Simulation summary

EuRhSi in P4/nmm, No. 129 was studied in optPBE-vdW, where its cell volume per atom equals 20.6 Å^3/atom. ordered In0.25Ga0.5Al0.25Sb in I-4, No. 82 was studied in DFT (PBEsol) (remark: without LO-TO splitting), where its highest Γ-point phonon frequency equals 298 1/cm. CsClI6 in R-3m was studied in HSE06 hybrid DFT, where its calculated lowest direct band-gap energy E_dir equals 2.097 eV. BiLaRb2S3Te in Pm, No. 6 was studied in DFT (PBEsol) (remark: doubtful), where its electron band mass equals 0.33 m_e. PdS4SeSn2Te in P1, No. 1 was studied in r2SCAN meta-GGA, where its calculated lowest direct band-gap energy E_dir equals 1.039 eV. Ru7Ti in Fm-3m, No. 225 was studied in MACE-MPA-0 (machine-learned potential), where its E_form equals -0.03 eV atom⁻¹. Within DFT (PBEsol), Mg4O2S3Sr in Cm, No. 8 is found to have an orientationally averaged effective hole mass (harmonic average) of 0.757 m_e and a frequency of the highest optical mode at Γ in the computed cell of 486.4 1/cm. Within MACE-MPA-0 (machine-learned potential), Sb2TiV5 in P-4m2, No. 115 is found to have a cell volume per atom of 15.5 Å^3/atom. BeCuP in R-3m, No. 166 was studied in r2SCAN meta-GGA, where its wavenumber of the lowest-lying optical phonon at the Brillouin zone centre (negative if imaginary) equals 84.31 1/cm and its lattice thermal conductivity perpendicular to the c axis at room temperature equals 5.284 W m⁻¹ K⁻¹. Within rev-vdW-DF2, LaRh2Si2N in I4/mmm (+3% biaxial strain in the (100) plane) is found to have a N(E) within ~0.2 eV of E_F of 0.416 states/eV per atom. Within PET-OMAD-S (machine-learned potential), Lu2N3Zr in P-3m1, No. 164 is found to have an arithmetic mean of the Voigt and Reuss shear moduli of 154.8 GPa, an E_Hill of 374.6 GPa, a c11 of 426.5 GPa, a c12 of 115.1 GPa, a c13 of 117.1 GPa and a c33 of 385.4 GPa. Within DFT (PBEsol), ordered MgZnSn0.5Ge0.5O4 in C2/m, No. 12 is found to have a mean electronic dielectric constant ε_∞ of 4.029 and a directionally averaged long-wavelength refractive index of 2.007. CNTa2Ti2 in P3m1, No. 156 was studied in SOGGA, where its N(E) within ~0.2 eV of E_F equals 0.665 states/eV per atom. AgMg2GaO4 in I-42m was studied in SOGGA (remark: without LO-TO splitting), where its highest Γ-point phonon frequency equals 631 1/cm. Within PET-MAD-S 1.6+D3(BJ) (machine-learned potential), chalcopyrite magnesium silicon nitride (under 10 GPa) is found to have a wavenumber of the lowest-lying optical phonon at the Brillouin zone centre (negative if imaginary) of 308.4 1/cm, a κ_l,avg (300 K) of 69.80 W m⁻¹ K⁻¹, a lattice thermal conductivity perpendicular to the c axis at room temperature of 72.78 W m⁻¹ K⁻¹, a κ_L,c(300 K) of 63.85 W m⁻¹ K⁻¹ and a Tr(κ_L)/3 at room temperature with zero isotopic mass variance of 74.48 W m⁻¹ K⁻¹. As measured, MgSiN2 (Pna21) at ambient pressure has a thermal conductivity of 23 W/(m K) (ceramic, 300 K) and a thermal conductivity of 21.9 W/(m K) (ceramic). Nb2Se5 in C2/m, No. 12 was studied in HSE06 hybrid DFT, where its calculated band gap equals 0.00 eV. Within DFT-LDA, Mn3Ge in Fm-3m is found to have a N(E) within ~0.2 eV of E_F of 0.976 states/eV per atom, a ⟨v_F⟩ of 2.154 10⁵ m/s, a spin polarisation in the vicinity of the Fermi level of 23.65 % and a maximum spin magnetic moment on a single atom of 3.088 μB. In experiments on Mn3Ge (P63/mmc), the ordered moment is 2.5 μB (for Mn, roughly, at 100 K, by neutron diffraction, on a powder). Within HSE06 hybrid DFT, Mo3NiRh2 in P-6m2, No. 187 (remark: without LO-TO splitting) is found to have a highest Γ-point phonon frequency of 248 1/cm. Within r²SCAN+rVV10+SOC, Ag3Hg2In3Te8 in P-4, No. 81 (remark: doubtful: it includes the strain energy of another functional's geometry) is found to have an E_form of -0.28 eV atom⁻¹. Within r²SCAN+SOC, NbPtRhZn in I-4m2, No. 119 is found to have a cell volume per atom of 14.9 Å^3/atom. AgO2Sc in P63/mmc, No. 194 (under 8 GPa) was studied in PET-OMAD-S (machine-learned potential), where its wavenumber of the lowest-lying optical phonon at the Brillouin zone centre (negative if imaginary) equals -27.64 1/cm. Within SG4, ordered Rb0.5Na0.5MgP in P4mm, No. 99 is found to have an orientationally averaged effective hole mass (harmonic average) of 0.694 m_e, an arithmetic mean of the Voigt and Reuss shear moduli of 16.39 GPa, an E_Hill of 40.42 GPa, a c11 of 77.57 GPa and a c12 of 6.47 GPa. Within r²SCAN+rVV10, ZrSnSe3Te in P3m1 is found to have a N(E) within ~0.2 eV of E_F of 0.173 states/eV per atom. Within SevenNet-0 (machine-learned potential), CsNbRb2S4 in I-42m, No. 121 (remark: doubtful: it relaxed to a cell whose proportions differ from the given one's by over 8%) is found to have an E_form of -1.20 eV atom⁻¹. Within DFT (PBEsol), LuB2C2 in I4/mcm is found to have a N(E) within ~0.2 eV of E_F of 0.163 states/eV per atom, an arithmetic mean of the Voigt and Reuss shear moduli of 119.4 GPa, an E_Hill of 296.4 GPa, a c11 of 540.8 GPa, a c12 of 260.1 GPa and a c13 of 34.44 GPa. NbAl3 in P4/mmm was studied in BEEF-vdW, where its cell volume per atom equals 16.7 Å^3/atom. Within HSEsol, AgCa4Zn in P4/mmm, No. 123 is found to have a N(E) within ~0.2 eV of E_F of 0.731 states/eV per atom. Within PET-OMAD-S (machine-learned potential), YBS3 in C2/m (+0.75% biaxial strain in the (001) plane) is found to have a wavenumber of the lowest-lying optical phonon at the Brillouin zone centre (negative if imaginary) of 106.0 1/cm. Within DFT (PBEsol), ordered Ni2Ga2Si0.5Ge0.5 in C2/m, No. 12 is found to have an E_form of -0.41 eV atom⁻¹. Within DFT (PBEsol), 10H-zinc sulfide (biaxial ε_∥ = +0.75%, (11-20) plane) is found to have a static relative permittivity of 9.1. Measurements on unstrained ZnS (zincblende, F-43m) find a static permittivity of 8.5. Be2Ge2P3Sb in C2 was studied in mBEEF, where its orientationally averaged effective hole mass (harmonic average) equals 0.234 m_e. HfN2OZr in I4mm, No. 107 was studied in PET-OMAD-S (machine-learned potential), where its compression modulus equals 159 GPa.